## wurtzite GaP (P63mc)
PBE results
calculated lowest direct band-gap energy E_dir: 1.284 eV
measured: GaP (P63mc): band gap = 2.19 eV (nanostructure, film, 10 K, photoluminescence excitation)

## PdAl(001) (P213), 9.8 Å film
PBE results
density of states within about 0.2 eV of the Fermi energy: 0.326 states/eV per atom

## SnGeSb2Te5 (Cm)
PET-MAD-S 1.6 (machine-learned potential) results
min. optical phonon freq. at Γ (imag. as negative): -93.01 1/cm

## ordered Hf0.75Zr0.25 (Pmm2)
PET-OMAD-S (machine-learned potential) results
compression modulus: 95 GPa

## chalcopyrite CuGaSe2 (I-42d), (110) surface, 5.9 Å film
PBEsol results
ionization potential (IP): 5.3 eV

## Li2AgAlN2(100) (Pmn21), 9.7 Å film
HSE06@PBE results
remark: doubtful: the cells may differ in a second way, such as a distortion that only some of them made, so their differences needn't come from the stated change
E_vac − E_CBM: 1.8 eV

## NbWMoSi6 (Fmm2), neutral O in an interstitial position (O_i), 27-atom cell
r²SCAN results
density of states within about 0.4 eV of the Fermi energy: 0.228 states/eV per atom

## MgZnTe2 (P3m1), (11-20) surface, 8.8 Å film
PBEsol results
average nearest-neighbor distance: 2.635 angstrom
distance between the top and bottom atomic planes of the slab: 7.320 angstrom
min. internuclear distance: 2.565 angstrom